Calculated properties

Formula; Symmetry; System; Functional; Remark; Result; measured
ordered CdS₀.₃₇₅Te₀.₆₂₅; P3m1, trigonal; -; DFT-PBEsol; -; "cell length a 4.414 Å; lattice constant c 28.92 Å; density 5.557 g/cm³; average nearest-neighbor distance 2.650 Å; shortest bond length from Te to its first coordination sphere 2.766 Å; longest Te bond length in the first coordination shell 2.819 Å"; -
ordered MnPS₁.₅Se₁.₅; R3, rhombohedral; (0001)-plane biaxial strain: +0.5%; rev-vdW-DF2; -; "largest local spin magnetic moment μ_spin 4.150 μ_B; E(ε) − E(0) 0.355 meV atom⁻¹; half-trace of the in-plane stress tensor (compression negative) 0.605 GPa"; unstrained MnPS1.5Se1.5 (alloy, layered rhombohedral, MnPSe3 type, R-3): ordered moment = 4.37 μB (for Mn, 15 K, neutron magnetic PDF)
Ca₂FeVO₆; P4/mmm, tetragonal; -; SevenNet-0 (machine-learned potential); -; "C44 62.69 GPa; polycrystalline Poisson's ratio ν (Hill average) 0.288; polycrystalline P-wave velocity 7.683 km/s; transverse wave speed cT in a polycrystalline solid 4.192 km/s; Debye temperature ΘD from the average sound velocity 617.3 K"; -
SrCaTiSnO₆; I4̄, tetragonal; (100)-plane biaxial strain: -1.5%; DFT (LDA); doubtful; harmonic average of the effective mass of holes over crystal directions 2.063 m_0; -
Li2AgBi; Fm-3m; on the lattice of Li2AgSn; DFT-PBEsol; -; "average nearest-neighbor distance 2.784 Å; mean distance between the bismuth site and the 8 closest atoms 2.784 Å"; -
Zr₃N₂O₃; Cmc2₁, orthorhombic; (001)-plane biaxial strain: -1.5%; PET-OMAD-S+D3(BJ) (machine-learned potential); -; mean atomic volume 13.7 A^3/atom; -
Bi₅SbTe₉; -; 2D form; r2SCAN+rVV10; -; calculated minimum direct band gap 1.354 eV; -
Ti₂MoPtSi₄; Pm, monoclinic; at p = 4 GPa; DFT-PBEsol; -; "cell length a 4.732 Å; unit-cell edge length b 3.618 Å; lattice constant c 6.746 Å; density 7.253 g/cm³; average nearest-neighbor distance 2.457 Å; shortest bond length from Si to its first coordination sphere 2.419 Å"; -
LiNa₂SbI₆; P4/m, tetragonal; -; DFT-HSE06; -; calculated minimum direct band gap 0.474 eV; -
HfTa₂C₃; P2₁/m, monoclinic; -; optB88-vdW; -; near-Fermi-level density of states (DOS, window half-width ≈ 0.4 eV) 0.276 states/eV per atom; -
Mg3SnO4; Cmmm; -; DFT (LDA); -; calculated bandgap 0.62 eV; -
Pt₄Pd₃NiSi₈; Pm, monoclinic; ε_biax = +3% in the (001) plane, all other strains zero; DFT-r2SCAN; -; "average nearest-neighbor distance 2.427 Å; shortest bond length from Ni to its first coordination sphere 2.376 Å; longest Ni bond length in the first coordination shell 3.010 Å"; -
MnFe₅Ni₆; P4/mmm, tetragonal; (001)-plane biaxial strain: -2%; MACE-MPA-0 (machine-learned potential); -; mean atomic volume 11.2 A^3/atom; -
Pb₂Si₄CGe₅; P3m1, trigonal; -; DFT-PBE; -; near-Fermi-level density of states (DOS, window half-width ≈ 0.4 eV) 0.334 states/eV per atom; -
Mg3ZnO4; Cmmm; +1.2% biaxial strain in the (001) plane; rigid-ion Morse (force field); -; mean atomic volume 9.6 A^3/atom; -
SnC (tin monocarbide); P6̄m2, hexagonal; -; DFT (LDA); -; mean atomic volume 14.3 A^3/atom; -